Calculated properties

We ran r2SCAN+D3(BJ) on Zr2Pt2S2Te3Se3 (Cm) and found that its density is 7.277 g/cm³, its mean distance to the nearest neighbour is 2.552 Å, its lattice constant a is 12.25 Å, its lattice constant b is 7.461 Å, its lattice constant c is 8.694 Å and its β of the conventional cell is 133.8 °. We ran HSE06+D3 on H4NBr phase III and found that its density is 2.419 g/cm³, its mean distance to the nearest neighbour is 1.254 Å, its lattice constant a is 5.720 Å, its lattice constant c is 4.110 Å and its mean distance from Br to its 4 nearest neighbours is 2.366 Å. As measured, H4NBr (P4/nmm) has a = 5.826, c = 4.136 Å (diffraction). As measured, H4NBr (cubic, Pm-3m) has a density of 2429 kg/m³, or 2.429 g/cm³ (298 K).